First-principles data

body-centered cubic Sr
functional: r²SCAN
shear modulus: 4.5 GPa
E: 12.0 GPa
Poisson's coefficient ν: 0.33
calculated density: 2.61 g/cm3
bulk modulus of elasticity: 12.0 GPa
universal elastic anisotropy index: 13
observed: density 2.52 g/cm³ (γ, bcc, high-temperature phase, actual measurement temperature unclear); Sr (Fm-3m): shear modulus 6.03 GPa; Sr (fcc, Fm-3m): Young's modulus 15.69 GPa, bulk modulus 12 GPa; Sr (α (A1), Fm-3m): Poisson's ratio 0.28 (298 K)

K3IO5 in P4/nmm
functional: r²SCAN shifted to the HSE06 gap
long-wavelength refractive index: 1.67
high-frequency relative permittivity: 2.77
index of refraction n for 589 nm light: 1.69
long-wavelength Δn: 0.087
birefringence at 589 nm: 0.099
Abbe number Vd: 36

cubic Al2Ni6Dy3 in Im-3m, #229
functional: r²SCAN
unscreened intraband plasma energy: 2.31 eV
energy of the lowest-lying plasmon: 14.44 eV
localised surface plasmon Q factor (−ε1/ε2) for 633 nm light: 0.44
αs (opaque sample): 39 %
visible light transmission (VLT) through a 10 nm film: 22 %
interband ε2 averaged over 800–2500 nm: 45

hexagonal Cr3Ti2Si in P63/mmc, #194
functional: r²SCAN
absolute value of the nuclear quadrupole coupling constant of chromium: 10.0 MHz
maximum chromium nuclear quadrupole resonance (NQR) frequency: 5.77 MHz
main component Vzz of the EFG tensor at Si: -2.92 ×10²¹ V/m²
Si-site field-gradient asymmetry parameter: 0.00

monoclinic Rb3AsF6Cl2 in C2/m, #12
functional: r²SCAN shifted to the HSE06 gap
long-wavelength refractive index: 1.44
high-frequency relative permittivity: 2.07
index of refraction n for 589 nm light: 1.45
long-wavelength Δn: 0.010
birefringence at 589 nm: 0.012
Abbe number Vd: 61

tetragonal Sc5P4O in I4, #79
functional: r²SCAN
imaginary part of the dielectric constant due to interband transitions at 3 eV: 11
imaginary part of the dielectric constant due to interband transitions at 5 eV: 8.4

monoclinic FeF2 in C2/m, #12
functional: r²SCAN+U
atomic volume: 12.7 Å³ per atom
observed: FeF2 (P42/mnm): volume 12.16 Å³/atom (diffraction)

Tl2CuCdCl6 in I4/m
functional: r²SCAN+rVV10
in-plane (ab) hole effective mass: 2.5 m_e
c-axis hole effective mass: 2.3 m_e

orthorhombic In3Ba4Si in Pmm2, #25
functional: r²SCAN
n(Ba 5p) per atom summed over filled states: 6.0
normalized first moment of the occupied Ba 5p projected density of states about EF: -14.20 eV
n(In 5s) per atom summed over filled states: 1.5
normalized first moment of the occupied In 5s projected density of states about EF: -5.14 eV
n(In 5p) per atom summed over filled states: 2.8
normalized first moment of the occupied In 5p projected density of states about EF: -1.47 eV

triclinic C11H19NO in P-1, #2
functional: r²SCAN+rVV10
main component Vzz of the EFG tensor at O: -15.6 ×10²¹ V/m²
O-site field-gradient asymmetry parameter: 0.25
absolute value of the nuclear quadrupole coupling constant of oxygen: 9.63 MHz
maximum oxygen nuclear quadrupole resonance (NQR) frequency: 2.85 MHz
main component Vzz of the EFG tensor at N: -6.44 ×10²¹ V/m²
N-site field-gradient asymmetry parameter: 0.38

tetragonal Sn2PdSrGe in I4mm, #107
functional: r²SCAN
atomic volume: 24.2 Å³ per atom

tetragonal Ac3O4At in P4/mmm, #123
functional: r²SCAN shifted to the HSE06 gap
long-wavelength refractive index: 2.08
high-frequency relative permittivity: 4.33
index of refraction n for 589 nm light: 2.14
long-wavelength Δn: 0.072
birefringence at 589 nm: 0.088
Abbe number Vd: 24